PET-OMat-S (machine-learned potential) run on Mn₂B₂Sn (Cmmm, orthorhombic) finished: wavenumber of the lowest-lying optical phonon at the Brillouin zone centre (negative if imaginary) = 48.55 cm-1
LDA run on Fe4IrRhSi2 (P-4m2) finished: average volume per atom = 11.5 Å^3/atom
LDA run on lanthanum iron rhodium oxide (La₂FeRhO₆) (R3̄, rhombohedral) finished: largest atomic spin magnetic moment = 0.039 Bohr magnetons
HSE06+D3 run on Ge₂S₃H₂ (R3̄, rhombohedral), biaxial ε∥ = -1.5%, (0001) plane finished: calculated smallest valence-to-conduction band gap at the same k-point = 3.777 eV, elastic strain energy = 0.502 meV atom⁻¹, average in-plane stress (σxx + σyy)/2 (tensile > 0) = -0.210 GPa
rVV10 run on CuNCO (Cm) (remark: without LO-TO splitting) finished: highest phonon wavenumber at q = 0 (without LO–TO splitting) = 2167 cm-1
TPSS run on indium bismuthide (P6̄m2, hexagonal) finished: average volume per atom = 29.4 Å^3/atom; vs experiment: InBi (P4/nmm): volume = 29.88 Å³/atom (diffraction)
GGA-PBEsol run on scandium cesium selenide (ScCsSe₂) (R3̄m, rhombohedral) (remark: without LO-TO splitting) finished: highest phonon wavenumber at q = 0 (without LO–TO splitting) = 266 cm-1
MACE-MPA-0 (machine-learned potential) run on CdMg2SSe2 (Imm2) finished: average volume per atom = 26.8 Å^3/atom
HSE06 run on RuRhCo₂Al₄ intermetallic (I4/mmm, tetragonal) finished: bulk elastic modulus = 211 GPa
LDA run on Tl₃TeO₃F₃ (R3, rhombohedral) finished: effective mass of electrons = 0.75 m_e
GGA-PBEsol run on iron cobalt boride (FeCoB₂) (Amm2, orthorhombic) finished: ΔHf = -0.43 eV/atom
r²SCAN run on calcium tellurate (I4₁/a, tetragonal) finished: ΔHf = -1.96 eV/atom
GGA-PBEsol run on Ti5MoFe6 (Immm), +3.6% uniaxial strain along [100] finished: maximum distance from Fe to its first-shell neighbors = 2.589 Å, strain averaged over the two transverse directions = -1.111 %
PBEsol+DMFT run on Rh2AgGe (Fm-3m) finished: highest long-lived on-site d-electron moment in the paramagnetic (PM) phase = 0.062 Bohr magnetons, maximum instantaneous local moment of a d shell = 1.179 Bohr magnetons, ratio of the quasiparticle effective mass to the band mass = 1.175
PET-OMAD-S (machine-learned potential) run on calcium nickel nitride (Ca₂NiN₂) (C2/m, monoclinic), uniaxial strain ∥ [010]: -1% finished: average volume per atom = 14.6 Å^3/atom; vs experiment: unstrained Ca2NiN2 (I4/mmm): volume = 15.56 Å³/atom (297 K, diffraction)
GGA-PBEsol run on Mg₄STe₃ (R3m, rhombohedral) finished: ΔHf = -0.92 eV/atom
GGA-PBEsol run on CaLaAl₄ intermetallic (F4̄3m, cubic) finished: average volume per atom = 21.4 Å^3/atom
r²SCAN run on TlAlPo₂ (I4/mcm, tetragonal) finished: calculated band gap = 0.63 eV
r²SCAN+rVV10 run on Cs₂H₂Te (C2/c, monoclinic) finished: effective mass of electrons = 0.56 m_e
r²SCAN run on NaCl-type strontia finished: νH = 0.236, longitudinal wave velocity of the polycrystalline aggregate = 5.902 km/s, S-wave velocity of the polycrystalline material = 3.469 km/s, Debye characteristic temperature from elastic data = 442.9 K; vs experiment: Poisson's ratio = 0.21 (cubic, 293 K, polycrystal average from single-crystal data), longitudinal speed of sound = 5.817 km/s (rock salt, single crystal, 298 K, Hill average from single-crystal constants, ultrasonic pulse), transverse speed of sound = 3.423 km/s (rock salt, single crystal, 298 K, Hill average from single-crystal constants, ultrasonic pulse), Debye temperature = 446 K (rock salt, calorimetric, from very high temperature heat capacity)
PET-OMat-S (machine-learned potential) run on magnesium cadmium sulfide (MgCd₃S₄) (R3m, rhombohedral) finished: average volume per atom = 25.4 Å^3/atom
revTPSS run on cobalt nickel silicide (Co₂Ni₃Si₁₀) (Immm, orthorhombic), biaxial ε∥ = +1.2%, (001) plane finished: DOS near EF (about ±0.4 eV) = 0.179 states/eV per atom
GGA-PBEsol run on Co4Ni3Ga (I4/mmm), +1% biaxial strain in the (001) plane finished: cell length a = 3.489 Å, lattice parameter c = 14.14 Å, calculated density = 9.292 g/cm3, mean nearest-neighbor separation = 2.442 Å, shortest bond length from Co to its first coordination sphere = 2.433 Å, maximum distance from Co to its first-shell neighbors = 2.522 Å
r²SCAN run on Th3P4-type hafnium(IV) nitride, uniaxial strain ∥ [111]: -1.2% finished: effective mass of electrons = 0.39 m_e